Simulation summary

r²SCAN+rVV10 predicts that bismuth metasilicate (Cmc2_1) has a bulk modulus of 87 GPa. As measured, Bi2SiO5 (monoclinic ferroelectric, Cc) has a bulk modulus of 69 GPa (300 K, high-pressure synchrotron powder XRD). DFT-r2SCAN gives MgBaSi (P4/nmm) a mean linear thermal expansion at 300 K in the full quasi-harmonic approximation by r2SCAN of 16.4 10⁻⁶/K, a share of the positive part of the expansion at 300 K that modes with a negative Grüneisen parameter cancel, by r2SCAN of 0.00 %, a lowest thermal expansion in any direction at 300 K by r2SCAN of 13.4 10⁻⁶/K and a highest thermal expansion in any direction at 300 K by r2SCAN of 16.4 10⁻⁶/K. r²SCAN+rVV10 gives Al2CS (I-42d) an energy of formation of -0.7 eV/atom. DFT-r2SCAN gives half-Heusler CoMnSb (spin-unpolarized) a volume of 15 Å³/atom. DFT-HSE06 predicts that NaBO2 (R-3c) has a calculated least direct gap of 6.07 eV. r²SCANh gives ScInS3 (Fddd) a calculated least direct gap of 2.63 eV, a calculated band gap with spin-orbit coupling of 2.42 eV, a density of 3.81 g/cm³ and an energy above competing phases of 64 meV/atom. DFT-r2SCAN gives Ga4Fe3Sc2 (Cmc2_1) a volume of 16 Å³/atom. DFT-r2SCAN predicts that Mg3Sr2H10 (C2/m) has a net moment of 0.0 μB/atom. DFT-r2SCAN gives cadmium(II) sulfate (F-43m) an energy of formation of -1.4 eV/atom. Experiment gives CdSO4 (orthorhombic, Pmn21) a formation enthalpy of -933 kJ/mol (298 K). DFT-r2SCAN predicts that Hf2ZrB6 (P6/mmm) has a volume of 10 Å³/atom. DFT-r2SCAN gives RhMoP (Pnma) a net moment of 0.0 μB/atom. DFT-r2SCAN predicts that BeHg3S4 (I-42m) has an energy of formation of -0.4 eV/atom. DFT-HSE06 gives delafossite copper indium oxide a calculated band gap of 1.7 eV. r²SCAN+U gives CuAsF7 (Imma) a volume of 14 Å³/atom. r²SCAN+rVV10 gives the (210) facet of orthorhombic zinc tin nitride (Pna2_1) (remark: may be polar) a surface energy of 1.9 J/m2. DFT-r2SCAN predicts that the (11-2) facet of CoCaBaN2 (C2/m) has a surface energy of 0.7 J/m2. r²SCAN+rVV10 gives SnOsTh2 (P2_1/m) an energy of formation of -0.5 eV/atom. G0W0@r²SCAN predicts that KNaSe3 (Cmc21) (start: r²SCAN) has a least direct gap by G0W0 from r2SCAN of 2.07 eV and an excess of the least direct gap over the band gap by G0W0 from r2SCAN of 0.08 eV. DFT-r2SCAN predicts that Cs2SiS3 (C2/m) has a density of 3.20 g/cm³, an energy above competing phases of -45 meV/atom and a cohesive energy of 3.82 eV/atom. DFT-PBEsol predicts that the (31-2) surface of TiV5 (C2/m) has a work function of 3.8 eV. DFT-HSE06 gives Bi3SbO7 (P-1) a calculated band gap of 3.5 eV. In experiments on Bi3SbO7 (P-1), the band gap is 2.71 eV (powder, UV-vis diffuse reflectance). DFT-r2SCAN predicts that Sm3Lu (P63/mmc) (remark: 4f moments left out) has a largest atomic moment of 0.20 μB, a magnetisation of 0.00 T, a size of the spin polarisation at Fermi level of 0.00 % and a lead of parallel spins over the best other order of -5 meV per magnetic atom. r²SCAN+rVV10 gives ordered Hf0.75Zr0.25O2 (I-42m) an energy of formation of -3.8 eV/atom. PBEsol+DMFT at 600 K with a fixed double counting, paramagnetic predicts that AlNi6Co (P4/mmm) (double counting: fixed, bands: pbesol, kelvin: 600) has a paramagnet's gap by DMFT of 0.0 eV, a mass enhancement by DMFT of 2.37, an electronic heat capacity coefficient γ by DMFT, per formula unit of 111.3 mJ/(mol K²), a paramagnet's largest lasting local moment along one axis by DMFT of 1.31 μB and a largest instantaneous local moment along one axis by DMFT of 1.76 μB. DFT-r2SCAN predicts that the (201) surface of Ti2ReB2 (P4/mbm) has a surface energy of 3.4 J/m2. DFT-r2SCAN gives the (31-1) surface of V2Mo2C3 (C2/m) a work function of 4.2 eV. DFT-r2SCAN predicts that aluminium telluride (Cc) has a volume of 33 Å³/atom. r²SCAN+U+rVV10 gives FeCu2O4 (Imma) an energy of formation of -1.0 eV/atom. DFT-r2SCAN predicts that Fe21Mn2B6 (Fm-3m) has a shear modulus of 82 GPa and a Young's modulus of 210 GPa. DFT-r2SCAN predicts that NbTi5O12 (C2/m) has a bulk modulus of 226 GPa. DFT-r2SCAN predicts that Ga4CdAs4S (R3m) has a net moment of 0.0 μB/atom. DFT-r2SCAN predicts that NiTiP (Pnma) has a net moment of 0.0 μB/atom.